## CaCdAl8O14 in No. 5, +0.75% uniaxial deformation along [010]
r²SCAN results
remark: without LO-TO splitting
highest zone-center phonon: 927 cm-1

## BiSe2 in Ibam
AM05 results
density of states within about 0.4 eV of the Fermi level: 0.278 states/eV per atom

## K2SBr6 in No. 225, lattice fixed to that of K2SCl6
LDA results
computed band gap: 0.91 eV

## PdTe2 (palladium ditelluride) in No. 164
MS1 results
density of states within about 0.2 eV of the Fermi level: 0.462 states/eV per atom
mean Fermi velocity: 6.734 10⁵ m/s

## PtCdAgZn in No. 99
vdW-DF3-opt2 results
density of states within about 0.2 eV of the Fermi level: 0.316 states/eV per atom

## Sr4PtPd in No. 2
r²SCAN results
volume: 39.5 Å³/atom

## NiAu in No. 129, external pressure of 2 GPa
r²SCAN results
magnetic moment: 0.34 μB/atom

## TiNiSi4 in No. 12
r²SCAN results
density of states within about 0.4 eV of the Fermi level: 0.335 states/eV per atom

## Au3Cu in I4/mmm, -1.2% biaxial strain in the (100) plane
EAM (force field) results
volume: 15.3 Å³/atom
expt.: unstrained Au3Cu (Pm-3m): volume 17.07 Å³/atom (diffraction)

## Ti2CuPd5 in No. 139, biaxial ε∥ = -2.4%, (001) plane
r²SCAN results
strain normal to the (001) plane: 2.690 %

## AlInSiS in No. 9
mBEEF results
electron effective mass: 0.31 m_e

## CdSiP2 (cadmium silicon phosphide) in No. 122
r²SCAN results
density: 3.956 g/cm³
mean distance to the nearest neighbour: 2.334 Å
lattice constant a: 5.694 Å
lattice constant c: 10.48 Å
mean distance from the Si site to its 4 nearest neighbours: 2.256 Å
expt.: density 4 g/cm³ (chalcopyrite), a = 5.678, c = 10.431 Å (chalcopyrite, 298 K)

## Cu2ZnSnO4 in No. 12
LDA results
remark: doubtful: it includes the strain energy of another functional's geometry
formation energy: -1.38 eV/atom

## Er2BiN2 in No. 139
LDA+U results
volume: 18.0 Å³/atom

## Ti2CuGe in P4/mmm, +1% biaxial strain in the (001) plane, other dimensions held
HSEsol results
remark: doubtful: differences from other cells or methods may come from unequal k-meshes, smearings or other settings; without LO-TO splitting
highest zone-center phonon: 336 cm-1

## CH2P4 in P1
rVV10 results
remark: without LO-TO splitting
highest zone-center phonon: 3057 cm-1

## TlGaO2Cl2 in C2/c
LDA results
remark: doubtful
hole mass (harmonic mean over directions): 1.823 m_e

## CsBiS2 in R3m
evGW0@r2SCAN results
computed band gap: 2.11 eV
expt.: CsBiS2 (β, CsSbS2 type, P21/c): band gap 1.43 eV

## Sc4Zr2Pd5Pt in No. 12
r²SCAN results
density of states within about 0.4 eV of the Fermi level: 0.531 states/eV per atom
highest zone-centre vibration of the computed cell: 226.7 cm⁻¹

## Li2BaSe2 in No. 164
DD-PBE0 results
computed smallest direct gap: 4.177 eV

## Pb3MgS2Se2 in No. 166
GGA-PBEsol results
formation energy: -0.72 eV/atom

## B2 NiMn in No. 221, +3% uniaxial deformation along [111]
HISS results
density of states within about 0.2 eV of the Fermi level: 0.125 states/eV per atom
spin polarisation near the Fermi level: 100 %
largest spin moment on one atom: 4.158 μB
energy relative to the unstrained cell: 8.048 meV/atom
uniaxial stress, positive in tension: 7.347 GPa

## Ag2CdGeS4 in I-42m
HSE results
volume: 23.2 Å³/atom

## Zr8FeNiCo2 in No. 89
HISS+SOC results
computed band gap: 0.00 eV